Task: estimate the PET-OMAD-S (machine-learned potential) result for metallic silver (R-3m, no. 166) (-3% uniaxial strain along [1-100]).
Answer: volume per atom 16.5 Å³ per atom
In experiments on unstrained Ag (Fm-3m), the volume is 17.06 Å³/atom (diffraction).

Q: What does PET-OMAD-S (machine-learned potential) give for YGa2AlN4 (Pm, no. 6) (+0.8% biaxial strain in the (001) plane)?
A: The volume per atom is 12.7 Å³ per atom.

Task: estimate the MACE-MPA-0+D3(BJ) (machine-learned potential) result for InAlN2 (I-42d) (+2.4% biaxial strain in the (001) plane).
Answer: volume per atom 12.8 Å³ per atom

Q: What does PBE give for Ti6Fe16Sn7 (Fm-3m, no. 225)?
A: The volume per atom is 16.1 Å³ per atom.

Q: What does r2SCAN give for orthorhombic strontium zirconium oxide (Pnma, no. 62)?
A: The volume per atom is 13.9 Å³ per atom.
When SrZrO3 (Pnma) is measured, the volume is 13.79 Å³/atom (diffraction).

Q: What does PBEsol give for Ba2NbZrO6 (P4/mmm, no. 123)?
A: The volume per atom is 14.2 Å³ per atom.

Task: estimate the SevenNet-l3i5+D3(BJ) (machine-learned potential) result for wolframite-type zinc tungsten oxide.
Answer: volume per atom 11.3 Å³ per atom
Experimentally, it has a volume of 11.03 Å³/atom (diffraction).

Q: What does PBEsol give for In8GeSiO16 (P-1) (at 2 GPa)?
A: The volume per atom is 12.8 Å³ per atom.

Q: What does r2SCAN give for ScAuGe (P63mc)?
A: The volume per atom is 18.7 Å³ per atom.
Experimentally, ScAuGe (P63mc) has a volume of 18.34 Å³/atom (diffraction).

Task: estimate the PBE result for Sr2RuSnO6 (Fm-3m, no. 225).
Answer: volume per atom 13.2 Å³ per atom

Task: estimate the r2SCAN result for InBN2 (R3m, no. 160).
Answer: volume per atom 10.6 Å³ per atom

Q: What does r2SCAN give for CoNi4Si10 (I4/m, no. 87) (at 2.5 GPa)?
A: The volume per atom is 12.6 Å³ per atom.

Task: estimate the SevenNet-0 (machine-learned potential) result for AgIn (P-6m2, no. 187) (-2% uniaxial strain along [11-20]).
Answer: volume per atom 21.6 Å³ per atom

Q: What does PBEsol+D3 give for willemite-II trisilicon tetranitride (I-43d, no. 220)?
A: The volume per atom is 9.6 Å³ per atom.
As measured, Si3N4 (P63/m) has a volume of 10.40 Å³/atom (295 K, diffraction).

Task: estimate the MACE-MPA-0 (machine-learned potential) result for NiRhCo2 (R-3m, no. 166).
Answer: volume per atom 12.1 Å³ per atom

Task: estimate the PBE result for C54 titanium disilicide (at 8 GPa).
Answer: volume per atom 13.5 Å³ per atom
When TiSi2 (Fddd) at ambient pressure is measured, the volume is 14.14 Å³/atom (diffraction).